## xenotime-type scandium phosphate
r2SCAN results
volume: 10.5 Å³ per atom
expt.: volume = 10.50 Å³/atom (diffraction)

## TaSe₄ (tantalum selenide) (P4/mcc)
r2SCAN+rVV10 results
volume: 22.4 Å³ per atom

## ScPtBi (F-43m)
r2SCAN results
volume: 22.8 Å³ per atom

## La₃YTi₄O₁₄ (lanthanum yttrium titanium oxide) (R-3m)
r2SCAN results
volume: 12.6 Å³ per atom

## Li₂SnTeO₆ (Pnn2)
r2SCAN+rVV10 results
volume: 10.8 Å³ per atom
expt.: volume = 10.89 Å³/atom (diffraction)

## Co-Ga-Al compound Co₃GaAl₃ (R-3m)
r2SCAN results
volume: 12.8 Å³ per atom

## MgPd2In3 (P-4m2)
r2SCAN results
volume: 21.5 Å³ per atom

## B2 ScIr (Pm-3m)
r2SCAN results
volume: 16.6 Å³ per atom
expt.: volume = 16.48 Å³/atom (diffraction)

## zinc orthotitanate (Zn₂TiO₄) (P4₃22)
r2SCAN results
volume: 10.8 Å³ per atom
expt.: volume = 10.81 Å³/atom (diffraction)

## Zr-Ru-Pd compound Zr₄RuPd (P4/mmm)
r2SCAN results
volume: 19.5 Å³ per atom

## Bi₃AsS₃ (R3m)
r2SCAN+D4 results
volume: 28.3 Å³ per atom

## Zr₂MoO₆ (zirconium molybdenum oxide) (P-1)
r2SCAN+U results
volume: 11.4 Å³ per atom